First-principles data

DFT (PBEsol) run on monoclinic SnSi2O6 [C2] finished: cell volume per atom = 14 Å³/atom
PBE+D3(BJ) run on InAl3Sb4 [Pmm2], -1.5% biaxial strain in the (100) plane finished: cell volume per atom = 30 Å³/atom
PET-OMat-S (machine-learned potential) run on orthorhombic Fe2PtPd [Cmmm], pressure: 8 GPa finished: cell volume per atom = 13 Å³/atom
rigid-ion Morse (force field) run on cubic barium zirconium oxide, +0.8% (110) biaxial strain finished: cell volume per atom = 15 Å³/atom; vs lab value: unstrained BaZrO3 (Pm-3m): volume 14.73 Å³/atom (diffraction)
r2SCAN+rVV10+SOC run on rhombohedral CuTaO3 [R-3c], pressure: 4 GPa finished: cell volume per atom = 11 Å³/atom
PBE+D3(BJ) run on hexagonal WNbS4 [P-6m2], -0.5% (0001) biaxial strain finished: cell volume per atom = 18 Å³/atom
SevenNet-l3i5 (machine-learned potential) run on trigonal LiCrS2 [P-3m1] finished: cell volume per atom = 16 Å³/atom; vs lab value: volume 15.57 Å³/atom (diffraction)
rigid-ion Morse (force field) run on tetragonal Ba6SnSiO10 [I-42m] finished: cell volume per atom = 18 Å³/atom
DFT (PBEsol) run on rhombohedral Sc2Ni2SnTe [R3m] finished: cell volume per atom = 18 Å³/atom
AM05 run on C15 ZrV2 [Fd-3m] finished: cell volume per atom = 16 Å³/atom; vs lab value: volume 17.15 Å³/atom (diffraction)
MACE-MPA-0 (machine-learned potential) run on tetragonal InGaBi2 [P-4m2] finished: cell volume per atom = 30 Å³/atom
DFT (PBEsol) run on cubic CoTi [Pm-3m] finished: cell volume per atom = 13 Å³/atom
PET-OMAD-S (machine-learned potential) run on hexagonal zinc telluride [P63mc] finished: cell volume per atom = 28 Å³/atom; vs lab value: ZnTe (F-43m): volume 28.22 Å³/atom (diffraction)
rev-vdW-DF2 run on rhombohedral PbSnCSe [R3m] finished: cell volume per atom = 26 Å³/atom
DFT (PBEsol) run on orthorhombic GeSi7 [Amm2] finished: cell volume per atom = 20 Å³/atom
DFT (PBEsol) run on beta-K2Hg3Ge2S8, [100] axis strained uniaxially by -1.5% finished: cell volume per atom = 26 Å³/atom; vs lab value: unstrained K2Hg3Ge2S8 (C2): volume 25.76 Å³/atom (293 K, diffraction)
DFT (PBEsol) run on cubic LiAlPtSn [F-43m] finished: cell volume per atom = 16 Å³/atom
PBE+U run on orthorhombic KLi2FeO3 [Cmcm] finished: cell volume per atom = 13 Å³/atom
PET-OMAD-S (machine-learned potential) run on tetragonal Li2BaGa2 [I4/mmm] finished: cell volume per atom = 23 Å³/atom
spline MEAM (force field) run on hexagonal diamond elemental silicon, -0.5% (10-10) biaxial strain finished: cell volume per atom = 20 Å³/atom; vs lab value: unstrained Si (Fd-3m): volume 20.02 Å³/atom (298 K, diffraction)
optB88-vdW run on 4H-carborundum finished: cell volume per atom = 11 Å³/atom; vs lab value: SiC (R3m): volume 10.33 Å³/atom (diffraction)
DFT-LDA run on monoclinic Al2PCl2Br [P2/m] finished: cell volume per atom = 25 Å³/atom
DFT (r2SCAN) run on monoclinic Ge3Sc2Se3Te3 [C2/m] finished: cell volume per atom = 26 Å³/atom
GFN1-xTB (tight binding) run on Ga3P2As [P3m1], +1.5% uniaxial strain along [0001] finished: cell volume per atom = 23 Å³/atom